Computed values

BeHg2S2Se [P3m1] by MACE-MPA-0 (machine-learned potential) (remark: without LO-TO splitting) => highest-frequency Γ mode without LO–TO splitting 560 1/cm
red copper oxide [Pn-3m] by PBEsol+D3(BJ) => electron band mass 0.90 m_0 [experiment: electron mass 1 m_e (cuprite, single crystal, 1.2 K, magneto-absorption up to 32 T with exciton level fit)]
AuInNF [R3m] by DFT-PBEsol => computed electronic band gap 0.00 eV
TaNiAl2 [I4/mmm] by PET-OMAD-S (machine-learned potential) (remark: doubtful: it relaxed to a cell whose proportions differ from the given one's by over 8%) => volume 14.7 Å³/atom